Computed values

With HSE06 hybrid DFT, we obtain for Fe<sub>2</sub>O<sub>7</sub>P<sub>2</sub> in C2/m (under uniaxial strain of +1% in the [010] direction) a longest O bond length in the first coordination shell of 1.557 Å and a mean transverse normal strain of -0.226 %.
With r2SCAN meta-GGA, we obtain for MnO<sub>4</sub>Ti in P2<sub>1</sub>/c an E<sub>form</sub> of -2.68 eV atom⁻¹.
Calculations on CrPd<sub>6</sub>Rh in P4/mmm (biaxial ε<sub>∥</sub> = -1%, (110) plane) with GGA-PBEsol (remark: doubtful) yield an average volume per atom of 14.1 A^3/atom.
With r2SCAN meta-GGA, we obtain for GeSi<sub>5</sub>Sn<sub>6</sub> in P3m1 (biaxial ε<sub>∥</sub> = +1.5%, (11-20) plane) a strain energy of 4.454 meV/atom and a mean in-plane normal stress in the tension-positive convention of 1.749 GPa.
Calculations on TiTaNbCo in F-43m (on the lattice of TiTaMoCo) with GGA-PBEsol yield a theoretical energy gap of 0.00 eV.
With HSE06 hybrid DFT, we obtain for NaAuTe2 in C2/m (-1% biaxial strain in the (001) plane) a theoretical energy gap of 0.00 eV.
Calculations on Co<sub>4</sub>GaN<sub>2</sub>Zn in P-6m2 with r²SCAN+rVV10 yield an electronic density of states near the Fermi level (within about 0.2 eV) of 0.418 states/eV per atom.
Calculations on Al<sub>3</sub>AsInSb<sub>3</sub> in P3m1 with GGA-PBEsol yield an E<sub>form</sub> of -0.14 eV atom⁻¹.
Calculations on Nb<sub>2</sub>S<sub>8</sub>SnV in Pmm2 with r²SCAN+D3(BJ)-ATM yield an E<sub>form</sub> of -0.90 eV atom⁻¹.
With r2SCAN meta-GGA, we obtain for Al<sub>2</sub>ILiO<sub>6</sub> in R3 (remark: doubtful) a hole conductivity effective mass (directional harmonic mean) of 2.243 m0.
Calculations on Au<sub>3</sub>Co in Pm-3m with r2SCAN meta-GGA (remark: not the ground state) yield a bulk elastic modulus of 153 GPa.
Calculations on Cr2B in Fddd with MN12-L (remark: doubtful: the average over energy may be far from the value at the Fermi level itself, and can even change the other way) yield an electronic density of states near the Fermi level (within about 0.4 eV) of 0.695 states/eV per atom.
With SevenNet-0 (machine-learned potential), we obtain for Cd4SnSTe2Se2 in C2/m an E<sub>form</sub> of -0.42 eV atom⁻¹.
With DFT-LDA, we obtain for CoLa in P6<sub>3</sub>/mmc (biaxial ε<sub>∥</sub> = +0.5%, (0001) plane) a MCA energy (positive for easy-axis anisotropy) of -0.300 meV/atom, a magnetocrystalline anisotropy energy density (positive for an easy axis) of -2.224 MJ/m³ and an orbital contribution to the magnetic moment of the most magnetic element of 0.027 μB.
With GGA-PBEsol, we obtain for CaCo<sub>3</sub>Ge<sub>3</sub>O<sub>12</sub>Si in R-3 an average volume per atom of 9.3 A^3/atom.
With r2SCAN meta-GGA, we obtain for MoFe2Ni5 in I4/mmm (remark: doubtful) a wavenumber of the lowest-lying optical phonon at the Brillouin zone centre (negative if imaginary) of 104.9 1/cm.
With r2SCAN meta-GGA, we obtain for CaSn<sub>2</sub>Te<sub>3</sub> in Immm a hole conductivity effective mass (directional harmonic mean) of 0.128 m0, a Voigt–Reuss–Hill shear modulus of 26.01 GPa, a VRH Young's modulus of 64.87 GPa, a ν<sub>H</sub> of 0.247 and a polycrystalline P-wave velocity of 3.723 km s⁻¹.
Experiment gives unstrained Mo3Te4 (R-3) a volume of 24.94 Å³/atom (293 K, diffraction). With r2SCAN meta-GGA, we obtain for Chevrel-phase Mo<sub>3</sub>Te<sub>4</sub> (biaxial ε<sub>∥</sub> = -0.8%, (11-20) plane) an average volume per atom of 26.2 A^3/atom.
With r2SCAN meta-GGA, we obtain for MgTe<sub>2</sub>Zr in P6<sub>3</sub>/mmc an average volume per atom of 25.3 A^3/atom.
With r2SCAN meta-GGA, we obtain for SrPtBr6 in R-3 (on the lattice of SrNiBr6) a bulk elastic modulus of 36 GPa.
With r²SCAN-L, we obtain for WTi5ZrN7 in R3m (remark: doubtful: it includes the strain energy of another functional's geometry) an E<sub>form</sub> of -1.57 eV atom⁻¹.
With Stillinger-Weber (force field), we obtain for Cd<sub>2</sub>S<sub>3</sub>Zn in Cc a Voigt–Reuss–Hill shear modulus of 35.40 GPa, a VRH Young's modulus of 90.08 GPa, a ν<sub>H</sub> of 0.272, a polycrystalline P-wave velocity of 4.937 km s⁻¹, a polycrystalline transverse sound velocity of 2.762 km s⁻¹ and a Θ<sub>D</sub> (elastic) of 321.7 K.
Calculations on CuPd<sub>2</sub>Pt<sub>3</sub> in P-3m1 with r2SCAN meta-GGA yield an average volume per atom of 14.6 A^3/atom.
Calculations on SSeZn<sub>2</sub> in P3m1 with PET-MAD-S 1.6 (machine-learned potential) yield an average volume per atom of 21.2 A^3/atom.